Simulation summary

Calculations on LaSeF in P-6m2 with B3PW91 yield a calculated smallest direct gap of 2.605 eV. Experiment gives LaSeF (P4/nmm) a band gap of 2.3 eV (powder, diffuse reflectance).

Calculations on TiInSeS in R3m (on the lattice of ZrInSeS) with optB88-vdW yield a density of states within about 0.2 eV of the Fermi level of 0.844 states/eV per atom and a mean Fermi velocity of 2.613 10⁵ m/s.

Calculations on Al2O4Sr in Fd-3m with HSE yield a mean electron effective mass of 0.35 electron masses.

Calculations on Co4Cr3Ge2 in P-3m1 with HISS (remark: doubtful: the cell isn't fully relaxed) yield a calculated band gap of 0.00 eV.

Calculations on C4Hf3Zr in Cmmm with HSE yield a density of states within about 0.2 eV of the Fermi level of 0.096 states/eV per atom.

With r²SCAN, we obtain for InIrRhTi in I-4m2 (biaxially strained by +0.5% in the (001) plane) a strain normal to the (001) plane of -0.523 %.

With HSEsol+SOC, we obtain for AlCo2Ge2 in P-3m1 (biaxially strained by -2% in the (0001) plane) a density of states within about 0.2 eV of the Fermi level of 0.225 states/eV per atom, an energy relative to the unstrained cell of 9.527 meV/atom and a mean in-plane stress, positive in tension of -6.183 GPa.

Calculations on Al2V2Zn in P-1 with PET-OMat-S (machine-learned potential) yield a highest zone-centre vibration of the computed cell of 331.9 cm⁻¹.

Calculations on Mg3SeSnTe3 in Pmm2 with r²SCAN yield a mean electron effective mass of 0.49 electron masses.

Calculations on NbPd2Pt in I4/mmm with r²SCAN yield a volume of 15.4 Å³ per atom.

Calculations on Mg2N3P in Cmc2_1 (biaxially strained by -1% in the (100) plane) with HSE yield a calculated band gap of 5.17 eV. When unstrained Mg2N3P (Cmc21) is measured, the optical gap is 5.0 eV (at an unstated temperature, by diffuse reflectance spectroscopy).

With GGA-PBEsol, we obtain for FO4TaZr in P222_1 (remark: doubtful: two programs disagree under PBEsol) a mean electron effective mass of 1.47 electron masses.

With r²SCAN, we obtain for Cd4Se5TeZn2 in P3m1 a formation energy of -0.71 eV per atom.

With MS-PBEl, we obtain for HfTiIr6 in Fm-3m a formation energy of -0.77 eV per atom.

With r²SCAN, we obtain for FeNi2Te4 in C2/m (pressurized to 7.5 GPa) a lattice constant a of 12.12 Å, a lattice constant b of 3.826 Å, a lattice constant c of 6.505 Å, a density of 8.742 g/cm³, a mean distance to the nearest neighbour of 2.518 Å and a shortest distance from Te to its first shell of neighbours of 2.508 Å.

Calculations on ramsdellite O2Ti in Pnma with LDA yield a volume of 10.7 Å³ per atom. Experiment gives O2Ti (Pnma) a volume of 11.43 Å³/atom (diffraction).

Calculations on Pt3Al in I4/mcm with BEEF-vdW yield a formation energy of -0.68 eV per atom. Experiment gives Pt3Al (P4/mbm) a formation enthalpy of -280 kJ/mol, or -0.7255 eV/atom (quoted from the de Boer 1988 and Pretorius 1991 compilations).

With vdW-DF3-opt2, we obtain for AuIn5Y in P4/mmm a density of states within about 0.2 eV of the Fermi level of 0.445 states/eV per atom.

Calculations on Nb2Se in P4/nmm with BEEF-vdW yield a volume of 19.8 Å³ per atom. In the lab, Nb2Se (C2/m) shows a volume of 18.51 Å³/atom (diffraction).

Calculations on As3Ga4In2P3 in P3m1 with GGA-PBEsol yield a volume of 23.1 Å³ per atom.

Calculations on TaNb7AlGaGe2 in P1 with GGA-PBEsol yield a formation energy of -0.34 eV per atom.

With r²SCAN, we obtain for BaO4Sn3 in P-62c a hole mass (harmonic mean over directions) of 0.847 m_e.

With DD-RSH-CAM, we obtain for AgSSe2SrY in Cmcm (constrained to the BaYAgSSe2 lattice) a calculated band gap of 2.91 eV.

With MACE-MPA-0 (machine-learned potential), we obtain for GdSnO in P4/nmm a volume of 21.4 Å³ per atom.

With r²SCAN, we obtain for Co2Mo in Fd-3m a density of 9.594 g/cm³, a mean distance to the nearest neighbour of 2.492 Å, a lattice constant a of 6.665 Å and a mean distance from the Mo site to its 16 nearest neighbours of 2.794 Å.

With HSE, we obtain for AlB2GaSb4 in Pmm2 a hole mass (harmonic mean over directions) of 0.156 m_e and an energy of mixing from GaAl3Sb4 and GaB3Sb4 in the Pmm2 structure of 111.5 meV/atom.

Calculations on ZnZrNi2 in P4/mmm with HSE yield an elastic constant C13 of 114.8 GPa, an elastic constant C33 of 204.3 GPa, an elastic constant C44 of 35.07 GPa and a Poisson's ratio (Hill average) of 0.367.

Calculations on SSeTe4Zr2 in Pm with r2SCAN+D3(BJ)-ATM yield a formation energy of -0.99 eV per atom.

Calculations on ZnV2O6 in Amm2 (-1% biaxial strain in the (001) plane) with r²SCAN yield a longest distance from V to its first shell of neighbours of 1.839 Å and a strain normal to the (001) plane of 1.055 %.

Calculations on BeHgS2 in R3m with GGA-PBEsol yield a formation energy of -0.49 eV per atom.

With HSE, we obtain for AsBa3H3Mg3Sb2 in R3 a density of 4.540 g/cm³, a mean distance to the nearest neighbour of 2.321 Å, a lattice constant a of 8.078 Å, a lattice constant c of 15.65 Å and a mean distance from the Sb site to its 3 nearest neighbours of 2.805 Å.

Calculations on Au3F2S in Immm (+1.6% [100] uniaxial strain) with r2SCAN+D3(BJ) yield a density of states within about 0.2 eV of the Fermi level of 0.220 states/eV per atom, an energy relative to the unstrained cell of 0.856 meV/atom and a uniaxial stress, positive in tension of 1.084 GPa.